DFT results

Q: What does PBEsol+SOC give for cubic HfCu3 [Pm-3m]?
A: The electronic density of states near the Fermi level (within about 0.4 eV) is 0.972 states/eV per atom.

Q: What does SevenNet-0 (machine-learned potential) give for CsKNbVN4 [Pmm2] (2 + 2 superlattice)?
A: The formation energy from the elements is -0.79 eV/atom.

Task: estimate the r²SCAN result for tetragonal InVO4 [I4_1/a] (remark: doubtful: two programs disagree under PBEsol).
Answer: reflectivity at 589 nm 20.04 %, extinction coefficient at 589 nm 0.001 and extinction coefficient at 193 nm 1.705

Q: What does r²SCAN give for tetragonal SrCuAlN [P4/nmm]?
A: The atomic volume is 17.2 A^3/atom.

In the lab, AlB2 (P6/mmm) shows a formation enthalpy of -67 kJ/mol (hexagonal).
Task: estimate the PBEsol+SOC result for hexagonal AlB2 [P6/mmm].
Answer: formation energy from the elements -0.07 eV/atom

Q: What does r²SCAN give for Hf3Zr3Pt4Ni2 [Pm] (1 + 1 superlattice)?
A: The ρ is 13.07 g cm⁻³, the avg. NN distance rNN is 2.725 Å, the cell length a is 5.382 Å, the unit-cell edge length b is 4.253 Å, the unit-cell parameter c is 9.546 Å and the lattice angle β of the conventional cell is 96.84 deg.

Q: What does SevenNet-0 (machine-learned potential) give for tetragonal HfTiCu3 [P4mm] (1/1 superlattice)?
A: The atomic volume is 14.9 A^3/atom.

Task: estimate the BLYP result for α-NbPd3.
Answer: electronic density of states near the Fermi level (within about 0.4 eV) 0.537 states/eV per atom

Q: What does r²SCAN+D3(BJ) give for monoclinic TaNbSe2S2 [Cm] (1/1 superlattice)?
A: The ρ is 6.553 g cm⁻³, the avg. NN distance rNN is 2.504 Å, the cell length a is 24.86 Å, the unit-cell edge length b is 3.427 Å, the unit-cell parameter c is 5.921 Å and the lattice angle β of the conventional cell is 95.01 deg.

Q: What does HSEsol give for an atomically thin sheet of Ge2SeTe (double layer, 180° relative rotation, Se over a deeper Ge site)?
A: The calculated bandgap is 0.00 eV.

Task: estimate the LDA result for hexagonal Al2AsP [P-6m2] (1/1 superlattice).
Answer: compression modulus 103 GPa

As measured, TlF (Pma2) has a volume of 21.63 Å³/atom (diffraction).
Q: What does LDA give for orthorhombic TlF [Cmcm]?
A: The atomic volume is 20.1 A^3/atom.

Task: estimate the PBEsol result for cubic CrRuFeGa [F-43m].
Answer: atomic volume 12.2 A^3/atom

When ZnSe (F-43m) is measured, the volume is 22.76 Å³/atom (diffraction).
Task: estimate the Stillinger-Weber (force field) result for zinc-blende ZnSe.
Answer: atomic volume 22.8 A^3/atom

Q: What does r²SCAN give for trigonal Hf2Ni3CuGa2 [P3m1]?
A: The formation energy from the elements is -0.56 eV/atom.

Q: What does HSE06 give for tetragonal Cd4SSeTe2 [I-4]?
A: The formation energy from the elements is -0.65 eV/atom.

Q: What does LDA give for cubic Mn2VSi [F-43m]?
A: The electronic density of states near the Fermi level (within about 0.4 eV) is 1.355 states/eV per atom, the spin polarization near the Fermi level is 27.64 % and the highest spin moment of any atom is 1.082 μB.

Task: estimate the SevenNet-l3i5 (machine-learned potential) result for trigonal NaLaNiCuAs2 [P3m1] (1/1 superlattice).
Answer: VRH shear modulus G 23.95 GPa, isotropic Young's modulus in the Voigt–Reuss–Hill (VRH) scheme 60.78 GPa, largest normal-mode wavenumber at the simulation cell's Brillouin-zone center 204.0 cm^-1, VRH Poisson's ratio 0.269, aggregate compressional wave velocity VP 3.572 km s⁻¹ and transverse acoustic velocity vT in polycrystalline form 2.007 km s⁻¹

Q: What does r²SCAN give for tetragonal Mg2RuAg [P4/mmm]?
A: The atomic volume is 16.1 A^3/atom.

Q: What does SevenNet-l3i5 (machine-learned potential) give for tetragonal CaRu2SiGe [I4mm]?
A: The compression modulus is 116 GPa.

Task: estimate the v2-sregTM result for Ti2Fe3Pt3 [Pmmm] (remark: doubtful).
Answer: electronic density of states near the Fermi level (within about 0.4 eV) 0.631 states/eV per atom, spin polarization near the Fermi level -67.94 % and highest spin moment of any atom 2.513 μB

Q: What does PBEsol give for monoclinic LaLuO3 [P2/m] (1/1 superlattice)?
A: The formation energy from the elements is -3.46 eV/atom.

Q: What does MACE-MPA-0 (machine-learned potential) give for MoWPt2Pd2 [Pmm2] (1 + 1 superlattice)?
A: The formation energy from the elements is -0.26 eV/atom.

Q: What does HSE06 give for an atomically thin sheet of MnSeTe (parallel-stacked bilayer, Se on top of Mn)?
A: The net spin moment is 1.05 Bohr magnetons per atom.

Q: What does r²SCAN give for cubic PtAg3 [Pm-3m]?
A: The atomic volume is 16.7 A^3/atom.

Task: estimate the r²SCAN result for monoclinic SrCaPd4Al2 [P2_1/m] (2/2 superlattice).
Answer: mean interatomic distance between strontium and its 14 nearest neighbouring atoms 3.419 Å and mean interatomic distance between calcium and its 14 nearest neighbouring atoms 3.351 Å

Q: What does r²SCAN give for monoclinic NbMoAs2 [Pc] (2/2 superlattice)?
A: The atomic volume is 16.8 A^3/atom.

Q: What does r²SCAN+SOC give for Sr4Pt2AuZn [P-6m2]?
A: The electronic density of states near the Fermi level (within about 0.4 eV) is 0.577 states/eV per atom.

Q: What does optB88-vdW give for orthorhombic Zr2CoNiGe2 [Pmc2_1] (1/1 superlattice)?
A: The calculated bandgap is 0.00 eV.

Q: What does PET-OMat-S (machine-learned potential) give for orthorhombic TaTiNb4Mo6 [Cmmm] (1/1 superlattice)?
A: The formation energy from the elements is -0.10 eV/atom.

Task: estimate the N12-SX result for an atomically thin sheet of BSe (parallel-stacked bilayer, Se on top of B).
Answer: CBM depth below vacuum 2.52 eV

Task: estimate the HSE06 result for Mo2RhCo [P4/mmm].
Answer: electronic density of states near the Fermi level (within about 0.4 eV) 0.460 states/eV per atom